First-principles data

compound & symmetry & system & functional & remark & result & experiment \\
\hline
Ba1 P2 Zn2 & #139 & (100)-oriented surface, d$_{slab}$ = 5.9 Å & DFT (PBEsol) & - & work function Φ 3.76 eV & - \\
Au3 Mg1 Zn2 & #164 & - & r2SCAN+D4 & - & atomic volume 16.1 Å³ per atom & - \\
C49 HfSi$_{2}$ & - & (001)-oriented surface, d$_{slab}$ = 7.3 Å & DFT (PBEsol) & - & work function Φ 4.34 eV & HfSi2 (Cmcm): work function 4.51 eV (298 K) \\
orthorhombic PdSe$_{2}$ & - & neutral $\mathrm{Cu_{i}}$, 24-atom supercell, Se-rich conditions & PET-MAD-S 1.6 (machine-learned potential) & doubtful: it includes the strain energy of another functional's geometry & ΔE$_{f}$ 1.01 eV & - \\
Co1 Cr1 Ir1 Pb1 & #216 & - & DFT (PBE) & - & unit-cell edge length a 6.300 Å; density ρ 13.55 g cm⁻³; average nearest-neighbor distance 2.728 Å; closest atom–atom distance 2.728 Å & - \\
MnP-type PdGe & Pnma & - & PET-MAD-S 1.6 (machine-learned potential) & - & atomic volume 16.2 Å³ per atom & volume 15.75 Å³/atom (diffraction) \\
ordered Zr$_{0.25}$Ti$_{0.75}$O$_{2}$ & #10 & neutral $\mathrm{v_{O}}$ (site 2 of 4), calculated in a cell of 48 atoms & r2SCAN+rVV10 & - & total magnetization of the cell 2 μ_B; maximum local spin moment 0.252 μ_B & - \\
Al1 As2 In2 Sb1 & #156 & - & PET-OMAD-S (machine-learned potential) & - & bulk modulus 52 GPa & - \\
Ni1 Pd1 Si2 & #26 & (010)-oriented surface, d$_{slab}$ = 17.5 Å & DFT (PBEsol) & - & surface energy 2.05 J/m^2 & - \\
NiAs-type VP & P63/mmc & (10-10) surface, 8.1 Å film & MS2 & doubtful: it includes the strain energy of another functional's geometry & surface energy 1.51 J/m^2 & - \\
Cd1 I2 & #160 & sheet, 3-layer-thick film & PBE+D3(BJ) & - & hole effective mass (harmonic mean over directions) 0.600 m_0 & - \\
As1 Bi1 Mn2 & #187 & (11$\bar{2}$0)-oriented surface, d$_{slab}$ = 5.7 Å & MACE-MPA-0 (machine-learned potential) & - & surface energy 0.84 J/m^2 & - \\
Ga3 Lu1 & #221 & neutral $\mathrm{Ga_{Lu}}$, 32-atom supercell, Lu-rich conditions & DFT (PBEsol) & - & ΔE$_{f}$ 3.68 eV & - \\
Mo1 O5 V1 & #85 & $\mathrm{N_{O}}$ (1-fold site), N doping level: 10% & SCAN & - & average DOS within approximately ±0.4 eV of the Fermi level 0.037 states/eV per atom; electron spin polarization in an energy window around E$_{F}$ 49.95 %; total magnetization of the cell 1 μ_B; maximum local spin moment 0.889 μ_B & - \\
Ge1 Ni3 Pt1 Si3 & #6 & - & PET-OMat-S (machine-learned potential) & - & atomic volume 13.3 Å³ per atom & - \\
Mo1 Re1 S2 Te2 & #44 & (110)-oriented surface, d$_{slab}$ = 10.0 Å & RPBE & - & calculated electronic band gap 0.20 eV & - \\
CrRu2Si & Fm-3m & (110) surface, 4.1 Å film & DFT (PBEsol) & not the ground state & surface energy 2.56 J/m^2 & - \\
GaS & - & As substituting for S in a sheet, 1 in 18 & HSE06@PBE & - & ionization potential (IP) 6.32 eV & - \\
ordered In$_{0.5}$Al$_{0.5}$N & #156 & biaxially strained by +1.5% in the ordered crystal's own (0001) plane & HSE03 & - & calculated largest energy gap near the Fermi level 1.787 eV; calculated electronic gap between occupied and empty levels 1.787 eV & In0.5Al0.5N (alloy, wurtzite, P63mc): optical gap 2.56 eV (film, sputtered on sapphire, degenerate n-type 10^20-10^21 cm-3, Burstein-Moss shifted) \\
Ge31 P1 & #217 & - & AM05 & - & average DOS within approximately ±0.4 eV of the Fermi level 0.194 states/eV per atom & - \\
stannite-type Cu$_{2}$CdSnSe$_{4}$ & - & $\mathrm{In_{Sn}}$, 1-in-4 replacement & DFT (PBEsol) & - & unit-cell edge length a 5.781 Å; cell length c 11.49 Å; average distance from the impurity site to the 4 nearest atoms 2.592 Å; atomic volume change ΔΩ/Ω$_{0}$ -0.209 % & - \\
beta-Y$_{2}$Si$_{2}$O$_{7}$ & #12 & (110)-oriented surface, d$_{slab}$ = 5.4 Å & DFT (PBE) & - & surface energy 1.04 J/m^2 & - \\
Zn3SiGe2N6 & C2/m & - & DFT (PBEsol) & doubtful & static dielectric constant ε$_{0}$ 54.4 & - \\
CdHgSSe & R3m & - & DFT (PBEsol) & - & ΔE$_{f}$ -0.37 eV per atom & - \\